When unstrained Ga2O3 (C2/m) is measured, the volume is 10.44 Å³/atom (273 K, diffraction). At the PBEsol level, gallium(III) oxide (space group Pbcn) (+0.5% biaxial strain parallel to (010)) shows a V/N of 10 Å^3/atom. According to PET-OMat-S (machine-learned potential), B1 Ni1 Pt2 Y1 (space group P4/mmm) (remark: without LO-TO splitting) has a highest phonon wavenumber at q = 0 (without LO–TO splitting) of 482 cm⁻¹. At the PBEsol level, TaNb3Ni2 (space group Amm2) (-2.4% biaxial strain in the (100) plane) shows a lowest zone-center optical phonon frequency (negative if imaginary) of 118.6 cm⁻¹. According to PBEsol, wurtzite beryllium telluride (space group P6₃mc) has a V/N of 22 Å^3/atom.